BaSrFeBiO$_6$ (space group No. 216), pressure: 8 GPa by revTPSS (remark: not the ground state; doubtful) → N(E) within ~0.2 eV of E$_F$ 0.217 states/eV per atom, spin polarization ratio near the Fermi energy -79.48 %
V$_3$GeSe$_8$, isolated sheet, strained +1.2% along both in-plane axes by PBE → net magnetic moment μ 0.1 μ_B/atom
Pb$_3$HgS$_4$ (space group No. 156) by PET-OMat-S (machine-learned potential) → V/N 33 Å^3/atom
Sr$_2$Zr$_2$OSe$_5$ (space group No. 38) by HSE06@PBE → calculated bandgap energy 1.2 eV
Ti$_3$Ni$_4$ (space group No. 148) by r²SCAN → N(E) within ~0.4 eV of E$_F$ 0.780 states/eV per atom
VSi (space group No. 38) by PBEsol → N(E) within ~0.2 eV of E$_F$ 0.558 states/eV per atom, average v$_F$ 4.420 10⁵ m/s
CaAuAs (space group P63/mmc), +2% biaxial strain in the (10-10) plane by r²SCAN → lowest zone-center optical phonon frequency (negative if imaginary) 31.70 cm-1
LiBiHf2O6 (space group Fm-3m) by HSE06@PBE → calculated direct gap E$_g$,dir 2.457 eV
cubic germanium telluride by PBEsol → calculated direct gap E$_g$,dir 0.187 eV
La$_2$ScTl$_9$ (space group No. 164) by PET-OMAD-S (machine-learned potential) → lowest zone-center optical phonon frequency (negative if imaginary) -33.12 cm-1
SnSi$_3$Ge$_4$ (space group No. 38), ε$_{biax}$ = +2.4% in the (001) plane, all other strains zero by r²SCAN → strain-induced change in total energy 13.34 meV per atom, average in-plane stress (tensile positive) 3.810 GPa
zinc sulfide (ZnS), isolated sheet by LAK → electron affinity (EA) 3.0 eV
TiTaW (space group No. 74), -1.2% [001] uniaxial strain by PBEsol → unit cell dimension a 5.167 angstrom, lattice parameter b 5.293 angstrom, lattice constant c 7.275 angstrom, volumetric mass density 13.78 g cm⁻³, mean nearest-neighbour distance 2.731 angstrom, shortest Ta–neighbor distance in the first coordination shell 3.016 angstrom
RuSi$_2$ (space group No. 225) by PBE → total density of states (TDOS) at E$_F$ 0.895 states/eV per atom, average v$_F$ 5.061 10⁵ m/s
BaSb2 (space group P21/m), -3% uniaxial strain along [010] by PBE → strain-induced change in total energy 4.866 meV per atom, σ$_{uniaxial}$ (tensile > 0) -1.363 GPa
Ga$_2$AlAs$_3$ (space group No. 8), Cm configuration, 44% heteroatomic pairs by PBEsol → formation energy -0.3 eV/atom
ZB indium phosphide, -1.5% [110] uniaxial strain, lateral dimensions fixed by PBE → lowest zone-center optical phonon frequency (negative if imaginary) 294.4 cm-1
BC8 silicon, (001) biaxial strain, ε = +2% by LDA (remark: without LO-TO splitting) → top zone-centre optical mode 455 cm-1 [experiment: unstrained Si (diamond, Fd-3m): highest zone-centre phonon 15.56 THz (Raman spectroscopy)]
InGaSSe, isolated sheet, +2% uniaxial strain along the shortest lattice vector, other dimensions fixed by PBE → calculated bandgap energy 1.3 eV
Al$_3$As$_2$Sb (space group No. 156), +0.75% [0001] uniaxial strain by PBEsol → lowest zone-center optical phonon frequency (negative if imaginary) 50.88 cm-1
Hf$_3$Sn (space group No. 225) by PW91 → formation energy 0.0 eV/atom
MgZnCl$_4$ (space group No. 12), (100) biaxial strain, ε = -0.8% by PBE+D3(BJ) → strain-induced change in total energy 0.810 meV per atom, average in-plane stress (tensile positive) -0.754 GPa
HfTiGe$_2$ (space group No. 166) by PET-OMat-S (machine-learned potential) → V/N 19 Å^3/atom
zinc-blende InSb (space group F-43m), +2% biaxial strain in the (001) plane by PET-OMat-S (machine-learned potential) → V/N 37 Å^3/atom [experiment: unstrained InSb (F-43m): volume 33.98 Å³/atom (diffraction)]
W4Se3Te5 (space group Pm) by HSE06@PBE → calculated direct gap E$_g$,dir 1.261 eV
InAl$_2$GaPAs$_3$ (space group No. 6), (001) biaxial strain, ε = +0.5% by PBEsol (remark: doubtful) → directional harmonic mean hole mass ⟨1/m$_h$*⟩⁻¹ 0.167 m0
MnNbO$_4$ (space group No. 65) by LDA (VWN) (remark: not the ground state) → highest spin moment of any atom 3.320 μB
RuNiGe$_4$ (space group No. 166) by PET-MAD-S 1.6 (machine-learned potential) → V/N 16 Å^3/atom
Hf3Zr2O10 (space group I4/mmm) by rSCAN → formation energy -3.8 eV/atom
Fe3CoB4 (space group Pm), -1% uniaxial strain along [001] by PBEsol → net magnetic moment μ 0.4 μ_B/atom
Hg$_2$Sb$_2$O$_5$ (space group No. 164) by LDA (remark: doubtful: it includes the strain energy of another functional's geometry) → formation energy -1.0 eV/atom
Cd$_2$SSe (space group No. 160) by PBE+D3(BJ) → formation energy -0.6 eV/atom